Simulation summary

DFT (PBE) run on Cu2OSe (P-4m2) finished: lattice constant a = 3.252 Å, lattice constant c = 5.887 Å, density = 5.921 g/cm³, mean distance to the nearest neighbour = 2.104 Å, shortest distance from Cu to its first shell of neighbours = 2.003 Å, longest distance from Cu to its first shell of neighbours = 2.003 Å
r2SCAN meta-GGA run on ordered W0.5Mo0.5N (P-3m1), +1% biaxial strain in the (11-20) plane finished: lattice constant a = 2.863 Å, lattice constant c = 17.38 Å, density = 12.54 g/cm³, mean distance to the nearest neighbour = 2.179 Å, shortest distance from N to its first shell of neighbours = 2.171 Å, longest distance from N to its first shell of neighbours = 2.217 Å
DFT (PBEsol) run on Ta2Ru2IrCo3 (C2/m), +0.75% biaxial strain in the (001) plane finished: lattice constant a = 9.164 Å, lattice constant b = 5.365 Å, lattice constant c = 5.298 Å, density = 14.54 g/cm³, mean distance to the nearest neighbour = 2.649 Å, shortest distance from Ru to its first shell of neighbours = 2.649 Å
DFT-LDA run on WIrO4 (Cmmm), -2.4% uniaxial strain along [010], other dimensions held finished: mean distance to the nearest neighbour = 1.933 Å, shortest distance from Ir to its first shell of neighbours = 1.944 Å, longest distance from Ir to its first shell of neighbours = 1.995 Å
DFT (PBE) run on AuInSe2 (P3m1) finished: volume = 30 Å³/atom
PBE0@PBE run on ordered GaSe0.75S0.25 (P3m1), -3.6% biaxial strain in the (0001) plane finished: calculated band gap = 2.9 eV
PBE+D2 run on alpha-Sn finished: volume = 34 Å³/atom; vs experiment: volume = 34.19 Å³/atom (diffraction)
HSE06@PBE run on ordered GeS0.5Se0.5 (Pmc2_1) finished: calculated band gap = 1.4 eV; vs experiment: GeS0.5Se0.5 (alloy, Pnma): band gap = 1.38 eV (polarised absorption and photoreflectance)